Q: What does HSE06 give for NbNaO2 in P6_3/mmc?
A: The calculated minimum direct band gap is 2.41 eV and the calculated electronic band gap Eg with SOC included is 2.27 eV.

Task: estimate the HSE06 result for GaNa2H5 in C2/c.
Answer: calculated minimum direct band gap 2.81 eV

Task: estimate the HSE06 result for ordered CdSe0.75S0.25 in Pmn2_1.
Answer: calculated minimum direct band gap 1.72 eV and calculated electronic band gap Eg with SOC included 1.62 eV

Task: estimate the r2SCAN result for ordered Ba0.5Sr0.5O in R-3m.
Answer: calculated minimum direct band gap 3.03 eV

Q: What does HSE06 give for Na4MgSi2Se6 in C2?
A: The calculated minimum direct band gap is 3.77 eV.
In experiments on it, the band gap is 2.85 eV (UV-vis-NIR diffuse reflectance).

Q: What does HSE06 give for In2ZnGeN4 in I-42m?
A: The calculated minimum direct band gap is 1.54 eV.

Q: What does r²SCANh give for ScLiO2 in I4_1/amd?
A: The calculated minimum direct band gap is 5.51 eV, the ρ_calc is 3.45 g/cc and the ΔE vs. competing phases is -68 meV atom⁻¹.

Q: What does HSE06 give for Ca7HfB6O18 in R-3?
A: The calculated minimum direct band gap is 6.40 eV.